First-principles data

formula; space group; system; functional; remark; highest Γ-point phonon frequency [cm⁻¹]; experiment
RbMg4Sb3; R-3m; -; PET-MAD-S 1.6+D3(BJ) (machine-learned potential); without LO-TO splitting; 315; -
Zn2Mg2SeTe3; R3m; on the lattice of Cd2Mg2SeTe3; DFT-r2SCAN; without LO-TO splitting; 255; -
Y3CuSnS7; P63; -; DFT-r2SCAN; without LO-TO splitting; 388; -
K4ZnSb2; R-3m; -; DFT-r2SCAN; without LO-TO splitting; 285; -
MoCuAl; Fmmm; -; DFT-PBEsol; without LO-TO splitting; 369; -
ordered Zr0.5Ti0.5CoCuIn; P-4m2; -; DFT-PBEsol; without LO-TO splitting; 237; -
VNi; Cmmm; in the VRh lattice; SevenNet-l3i5 (machine-learned potential); without LO-TO splitting; 208; -
ZrTiZn; I4mm; -; N12; without LO-TO splitting; 213; -
CuAu2BiIn; P3m1; -; DFT-HSE06; without LO-TO splitting; 146; -
InO; I4/mmm; -; DFT-PBEsol; without LO-TO splitting; 514; -
Pb3S2Se; C2/c; -2.4% biaxial strain in the (001) plane; PET-OMat-S (machine-learned potential); without LO-TO splitting; 208; -
ordered Hg0.25Zn0.75Se0.25Te0.75; Pmm2; -; r2SCAN+D3(BJ)-ATM; without LO-TO splitting; 196; -
hexagonal Co3N; -; -0.75% uniaxial deformation along [0001]; MACE-MPA-0 (machine-learned potential); without LO-TO splitting; 434; -
Ta2CrFe; Fm-3m; under biaxial strain of +3% in the (001) plane; DFT-r2SCAN; without LO-TO splitting; 305; -
CdInGaSe2Te2; C2; +1.2% uniaxial deformation along [001]; DFT-PBEsol; without LO-TO splitting; 236; -
NaCuC2; P4/mmm; +1% uniaxial strain along [100]; r2SCAN+D4; without LO-TO splitting; 2004; -
AgAlO2; P63/mmc; -0.75% biaxial strain in the (11-20) plane; GAM; without LO-TO splitting; 743; unstrained AgAlO2 (3-layer polytype, R-3m): highest zone-centre phonon 711 cm⁻¹ (powder, Raman)
Sc2CdIn; Fm-3m; -; BEEF-vdW; without LO-TO splitting; 185; -
ZrSn2S5Se; P3m1; -; MACE-MPA-0+D3(BJ) (machine-learned potential); without LO-TO splitting; 346; -
MnFe3; Pm-3m; -; DFT-PBEsol; "doubtful; without LO-TO splitting"; 255; -
CoZnSi; P21/m; on the lattice of CoAlSi; DFT-HSE06; without LO-TO splitting; 451; -
CuB2O4; C2/c; -; DFT-HSE06; "not the ground state; without LO-TO splitting"; 1163; -
CrSnS2; R-3m; -; MACE-MPA-0 (machine-learned potential); "not the ground state; without LO-TO splitting"; 292; -
ordered LaAlTe0.5Se1.5; Pm; -; optPBE-vdW; without LO-TO splitting; 300; -
Mn2Fe3; Fmmm; at 3 gigapascals; PET-OMat-S (machine-learned potential); without LO-TO splitting; 308; -
WMnMoAl; F-43m; -; DFT-PBEsol; without LO-TO splitting; 332; -
zinc-blende GaN; F-43m; +1% biaxial strain in the (110) plane; DFT-r2SCAN; without LO-TO splitting; 544; unstrained GaN (F-43m): highest zone-centre phonon 552 cm⁻¹
SbTeS2; P1; in the AsTeS2 lattice; r2SCAN+D3(BJ); without LO-TO splitting; 344; -
BaPdZn2Si; I4mm; +4.5% [110]/[001] shear strain; DFT-PBEsol; without LO-TO splitting; 285; -
ZrAg5; Cmmm; -; EAM (force field); without LO-TO splitting; 196; -
Mg3V2O8; R-3m; -; DFT-r2SCAN; without LO-TO splitting; 875; -
NaLiCd3O4; Cm; -; DFT-PBEsol; without LO-TO splitting; 533; -